DFT-PBEsol run on barium hexaboride [Pm3̄m, no. 221] finished: volume = 11.0 Å^3/atom [lab value: volume = 11.11 Å³/atom (diffraction)]
DFT (LDA) run on ScBN₂ [P6̄m2, no. 187] finished: volume = 10.4 Å^3/atom
DFT-PBEsol run on Hf₃Nb₂N₅ [R3̄m, no. 166] finished: volume = 11.0 Å^3/atom
DFT-PBE run on rock-salt barium telluride, [001] axis strained uniaxially by -1.2% finished: volume = 44.1 Å^3/atom [lab value: unstrained BaTe (Fm-3m): volume = 42.62 Å³/atom (diffraction)]